Computed values

GW (G0W0@PBE) gives tetragonal TlGaF4 in I-4m2, No. 119 a calculated energy band gap of 7.46 eV.
PBE+rVV10L gives Co4SiGe3 in Cm (remark: doubtful: it includes the strain energy of another functional's geometry) an enthalpy of formation of -0.30 eV per atom.
BKS (force field) predicts that fluorite-type SiO2 in Fm-3m has a total energy with respect to the C2 structure of 586.0 meV per atom.
PBE predicts that hexagonal BaPd5 in P6/mmm, No. 191 has a lowest zone-centre optic mode frequency (negative when imaginary) of 58.56 cm-1.
GW (G0W0@PBE) gives cubic perovskite calcium zirconate a calculated minimum direct energy gap of 5.337 eV.
r²SCAN gives a two-dimensional structure of tungsten ditelluride an electron affinity (EA) of 3.75 eV.
PBE predicts that monoclinic InGa3N4 in Pm, No. 6 (uniaxial strain ∥ [010]: +2%) has a hole effective mass (harmonic mean over directions) of 0.290 m_e, a strain-induced change in total energy of 3.481 meV per atom and an applied uniaxial stress (σ > 0 for tension) of 4.394 GPa.
PBE gives Y2BiO2 in I4/mmm (+0.75% biaxial strain in the (001) plane) (remark: doubtful) a density of states within about 0.2 eV of the Fermi energy of 0.124 states/eV per atom.
EAM (force field) predicts that orthorhombic Fe3Pt2Ni7 in Pmmm, No. 47 has a polycrystalline shear modulus in the Voigt-Reuss-Hill approximation of 60.95 GPa and a VRH-averaged elastic modulus E of 164.3 GPa.
PBEsol predicts that monoclinic Cu4BiAs3S4 in Pm, No. 6 has a V/N of 20.0 Å3/atom.
PBEsol predicts that tetragonal LaRu2Si2 in I4/mmm, No. 139 has a lowest zone-centre optic mode frequency (negative when imaginary) of 124.2 cm-1.
SevenNet-l3i5 (machine-learned potential) gives hexagonal molybdenum phosphide in P-6m2, No. 187 (remark: without LO-TO splitting) a top zone-centre optical mode of 370 cm-1. Experiment gives it a highest zone-centre phonon of 409 cm⁻¹ (single crystal, Raman at room temperature).
WC predicts that orthorhombic nickel monosilicide in Pmmn, No. 59 (uniaxial strain ∥ [010]: +2.4%) has a density of states within about 0.2 eV of the Fermi energy of 0.271 states/eV per atom and a mean magnitude of the group velocity on the Fermi surface of 5.636 10⁵ m/s.
AM05 predicts that cubic CsGeCl3 in Pm-3m has a hole effective mass (harmonic mean over directions) of 0.083 m_e.
PBE gives orthorhombic Pt3Zn3SnSb in Pmm2, No. 25 a V/N of 17.4 Å3/atom.
r²SCAN gives wurtzite SiGe in P63mc, No. 186 a calculated energy band gap of 0.66 eV. In experiments on Si0.5Ge0.5 (alloy, amorphous), the optical gap is 1.43 eV (film, hydrogenated a-Si,Ge:H, about 50 at.% Ge, magnetron sputtered, Tauc plot).
PBE+U predicts that orthorhombic LiFeF3 in Cmc21, No. 36 has an enthalpy of formation of -2.83 eV per atom.
HSE06@PBE predicts that double perovskite Cs2AgInF6 has a calculated minimum direct energy gap of 3.981 eV.
PBEsol predicts that alpha-tungsten(VI) oxide in P4/nmm, No. 129 ((110) in-plane biaxial strain of -3%) has a lowest zone-centre optic mode frequency (negative when imaginary) of -276.6 cm-1.
PBE gives tetragonal hafnium titanate in P-421m, No. 113 ((110) in-plane biaxial strain of -0.8%) a strain-induced change in total energy of 2.787 meV per atom and an average of the two in-plane principal stresses (tension taken as positive) of -4.551 GPa.
r²SCAN+rVV10 predicts that cubic NbIr3 in Pm-3m, No. 221 has a bulk modulus K of 348 GPa.
PBE predicts that orthorhombic Al4As3Sb in Pmm2, No. 25 ((100) in-plane biaxial strain of -1.6%) has a lowest zone-centre optic mode frequency (negative when imaginary) of 66.15 cm-1.
LDA predicts that rhombohedral Sn3Si in R3m, No. 160 (remark: doubtful: it includes the strain energy of another functional's geometry) has an enthalpy of formation of 0.11 eV per atom.
HSE06 predicts that tetragonal MgSnSeTe in P4/mmm, No. 123 (uniaxial strain ∥ [110]: +1.5%) has a calculated energy band gap of 0.00 eV.